PBE+U gives Ba3SnTi2O9 (P4/mmm) a calculated min. direct gap of 2.269 eV.
HSE06 hybrid DFT predicts that cubic SrTiO3 (Pm-3m, cubic) has a calculated min. direct gap of 3.713 eV. Measurements on it find a smallest direct gap of 3.75 eV (cubic perovskite, Γ-Γ).
HSE06 hybrid DFT gives In4Al2As5Sb (Cm) (-2% biaxial strain in the (100) plane) a calculated min. direct gap of 0.979 eV.
r2SCAN meta-GGA predicts that Ba2SrTi3O9 (Cmmm, orthorhombic) (at 20 gigapascals) has a calculated min. direct gap of 2.478 eV.
B3LYP predicts that Ba3ZrTi2O9 (Pmm2, orthorhombic) has a calculated min. direct gap of 4.317 eV.
mBJ predicts that chalcopyrite BeSiN2 (I-42d, tetragonal) (-1.6% strain applied along the [001] axis) has a calculated min. direct gap of 4.927 eV.
PBE0 gives Pb4S3Se (R-3m, rhombohedral) (-1.6% strain applied along the [0001] axis) a calculated min. direct gap of 1.434 eV.
B3LYP predicts that LiSbSe2 (Cm, monoclinic) (+1.5% equibiaxial strain in (001)) (remark: doubtful: the step to a band edge, which was taken from another method's bands, may not hold here) has a calculated min. direct gap of 0.822 eV.
LAK predicts that Li2TaSbO6 (R-3, rhombohedral) has a calculated min. direct gap of 4.259 eV.
HSE06@PBE predicts that MgZnGe2O6 (R3, rhombohedral) (+4.5% equibiaxial strain in (0001), other strain components zero) has a calculated min. direct gap of 3.805 eV.
r2SCAN meta-GGA predicts that Pb2ZrTiO6 (P4/mmm) has a calculated min. direct gap of 1.999 eV.
B3LYP predicts that Pb3HfZr2Se9 (P3m1, trigonal) (at 1 gigapascals) has a calculated min. direct gap of 1.448 eV.
LAK predicts that Cd2STe (P-4m2, tetragonal) has a calculated min. direct gap of 1.021 eV.
SCAN predicts that In2PAs (I-42d, tetragonal) has a calculated min. direct gap of 0.470 eV.
GGA-PBE gives Al5PSb4 (R3m, rhombohedral) a calculated min. direct gap of 0.221 eV.
mBJ gives CdZnAl4O8 (F-43m, cubic) (+4.5% strain applied along the [110] axis) a calculated min. direct gap of 4.678 eV.
vdW-DF predicts that SrCaTi2O6 (I-42m, tetragonal) (at 12 gigapascals) has a calculated min. direct gap of 2.317 eV.
r²SCAN+rVV10 gives TlI (P6_3/mmc, hexagonal) a calculated min. direct gap of 3.118 eV. Experiment gives TlI (Cmcm) a band gap of 2.79 eV.
GGA-PBE predicts that Li2NbAsO6 (R3) has a calculated min. direct gap of 2.615 eV.
HSE06@PBE predicts that Pb2BiTaO6 (Pmm2, orthorhombic) has a calculated min. direct gap of 2.602 eV.
GW (G0W0@PBE) predicts that MgSiN2 (R3m, rhombohedral) has a calculated min. direct gap of 3.183 eV. Experiment gives MgSiN2 (Pna21) a smallest direct gap of 6.35 eV (film, optical transmittance).
r2SCAN meta-GGA gives matlockite-type BaFCl a calculated min. direct gap of 5.955 eV.
PBE+D3(BJ) predicts that Ga2TeSe (P-6m2, hexagonal) (-1.2% equibiaxial strain in (0001)) has a calculated min. direct gap of 0.374 eV. Experiment gives GaTe0.5Se0.5 (alloy, monoclinic, C2/m) a band gap of 1.8 eV (nanostructure, photoluminescence).
r²SCAN+D3(BJ) predicts that InGa3Te4 (P3m1, trigonal) (fixed InGa3Se4 cell) has a calculated min. direct gap of 1.843 eV.
GGA-PBE predicts that a two-dimensional structure of SnSSe has a calculated min. direct gap of 1.159 eV.
HSE06@PBE gives MgZnO2 (Pmma) (+2% biaxial strain in the (100) plane, other dimensions held) a calculated min. direct gap of 3.834 eV. When MgZnO2 (alloy, P63mc) is measured, the band gap is 4.5 eV (film).
PBE0 predicts that Bi2AuCuS4 (Pm, monoclinic) (remark: doubtful: the step to a band edge, which was taken from another method's bands, may not hold here) has a calculated min. direct gap of 1.472 eV.
GGA-PBEsol predicts that Ba2HgZnO4 (P4/mmm) (+2% biaxial strain in the (001) plane) (remark: doubtful: the gap is so narrow that the bands may be crossed or inverted) has a calculated min. direct gap of 1.357 eV.
GW (G0W0@PBEsol) gives cubic perovskite BaTiO3 a calculated min. direct gap of 3.310 eV. Experiment gives it a band gap of 3.41 eV (thermal gap from high-temperature equilibrium conductivity (above 600 C), conductivity minimum vs PO2).
HSE06+D3(BJ)-ATM gives In5GaAlN7 (R3m) a calculated min. direct gap of 0.895 eV.
HSE06 hybrid DFT gives InAlPSb (Pmm2, orthorhombic) (fixed GaAlPSb cell) a calculated min. direct gap of 1.161 eV.
PBE0@PBE gives La5LuO9 (P3m1, trigonal) a calculated min. direct gap of 6.558 eV.